Computed values

vanadium chloride (VCl2) (No. 12), under +4.5% shear between [010] and [001] by DFT (LDA) -> maximum local spin moment 2.326 μB, strain energy 1.473 meV per atom, shear stress 0.566 GPa
ClINi, 2D sheet by DFT-PBE -> maximum local spin moment 1.334 μB
manganese zinc oxide (Mn4ZnO8) (No. 12) by DFT-PBE -> maximum local spin moment 3.379 μB
CaEuAl8 intermetallic (No. 65) by PBE+U -> maximum local spin moment 6.848 μB
manganese chromium sulfide (MnCr2S4) (No. 12), under uniaxial strain of +2.4% in the [010] direction, other dimensions fixed by DFT-PBEsol -> maximum local spin moment 3.679 μB, strain energy 3.313 meV per atom, uniaxial stress (tension positive) 3.154 GPa [expt.: unstrained MnCr2S4 (Fd-3m): ordered moment 4.7 μB (for Mn, at 4.2 K, by neutron diffraction)]
copper nickel oxide (CuNi2O4) (No. 227) by revTPSS -> maximum local spin moment 0.539 μB
ScZr4Ni5Sn5 (R3m) by DFT-PBE -> maximum local spin moment 0.000 μB
K3MoF6 (Fm-3m), at 15 GPa by DFT-PBE -> maximum local spin moment 2.419 μB
CaFeOS (Cmc21) by PBE0 -> maximum local spin moment 3.443 μB
manganese copper oxide (Mn2Cu5O6) (No. 162) by DFT-r2SCAN -> maximum local spin moment 3.770 μB
cobalt fluoride (CoF2) (No. 136), biaxial ε∥ = -3.6%, (001) plane by DFT-r2SCAN -> maximum local spin moment 2.738 μB, strain energy 16.88 meV per atom, average in-plane stress (tensile positive) -6.371 GPa [expt.: unstrained CoF2 (P42/mnm): ordered moment 2.57 μB (for Co, at a low temperature)]
CrZn3As2Cl2 (Cmm2) by HSEsol -> maximum local spin moment 3.488 μB
Ba2RhVO6 (Fm-3m) by PBE+U -> maximum local spin moment 0.000 μB
titanium chloride (TiCl3), 2D sheet by DFT-r2SCAN -> maximum local spin moment 0.885 μB
manganese bismuth selenide (MnBi2Se4) (No. 12), biaxial ε∥ = -1.5%, (001) plane by DFT-PBEsol -> maximum local spin moment 4.057 μB, strain energy 3.238 meV per atom, average in-plane stress (tensile positive) -1.285 GPa [expt.: unstrained MnBi2Se4 (C2/m): ordered moment 3.45 μB (single crystal, for Mn, 4.2 K, single-crystal neutron diffraction)]
bismuth iron aluminum oxide (Bi2FeAlO6) (No. 123), at a pressure of 8 GPa by DFT-HSE06 (remark: doubtful) -> maximum local spin moment 0.854 μB
molybdenum vanadium selenide (MoVSe4) (No. 187) by DFT (LDA) -> maximum local spin moment 0.614 μB
spinel CdCr2Se4 (No. 227), uniaxially strained by +1% along [111] by WC -> maximum local spin moment 3.248 μB
CrFe3O6 (R3) by revPBE -> maximum local spin moment 3.500 μB
perovskite F3MnRb, biaxial ε∥ = +2%, (001) plane by AM05 -> maximum local spin moment 4.522 μB, strain energy 4.450 meV per atom, average in-plane stress (tensile positive) 2.227 GPa
TiVO4 (I-4m2), started as Pmn21 by DFT-PBEsol -> maximum local spin moment 0.730 μB, energy per atom referenced to the Pmc21 structure -12.04 meV per atom
sodium nickel titanium oxide (Na2NiTiO4) (No. 10), biaxial ε∥ = -0.75%, (100) plane by PBEsol+U -> maximum local spin moment 1.738 μB
iron tantalum oxide (FeTaO4) (No. 22), uniaxially strained by -1.6% along [100] by DFT-PBEsol -> maximum local spin moment 3.678 μB, strain energy 2.719 meV per atom, uniaxial stress (tension positive) -4.293 GPa [expt.: unstrained FeTaO4 (P42/mnm): ordered moment 2.96 μB (for Fe, 77 K)]
hafnium niobium titanium oxide (HfNbTi2O8) (No. 35), at a pressure of 5 GPa by optB88-vdW -> maximum local spin moment 0.255 μB
lead manganese iodide (PbMnI4) (No. 166), biaxial ε∥ = +0.5%, (0001) plane by PBE+D3(BJ) -> maximum local spin moment 4.477 μB, strain energy 0.234 meV per atom, average in-plane stress (tensile positive) 0.203 GPa
Br2MnO2Ti (No. 25), uniaxially strained by +2% along [100] by DFT (LDA) -> maximum local spin moment 3.899 μB, strain energy 2.901 meV per atom, uniaxial stress (tension positive) 2.626 GPa
tolbachite (Cl2Cu) by r2SCAN+rVV10 -> maximum local spin moment 0.551 μB [expt.: ordered moment 0.5 μB (monoclinic layered, for Cu, 2 K, neutron powder diffraction)]
CuV2O6 (P-1), +1.5% biaxial strain in the (010) plane by PBE+rVV10L -> maximum local spin moment 0.559 μB [expt.: unstrained CuV2O6 (triclinic, P-1): ordered moment 0.72 μB (for Cu, 0 K, powder neutron diffraction with NMR extrapolation)]
potassium nickel iron fluoride (K2NiFeF7) (No. 74) by PBE+U -> maximum local spin moment 4.420 μB
AgAs2O7V (No. 2) by DFT-r2SCAN -> maximum local spin moment 1.860 μB
gadolinium yttrium nitride (GdYN2) (No. 187), at a pressure of 10 GPa by DFT-PBEsol -> maximum local spin moment 6.752 μB
rutile NiF2 (P42/mnm) by DFT-PBE -> maximum local spin moment 1.639 μB [expt.: ordered moment 2 μB (tetragonal, for Ni, 23 K)]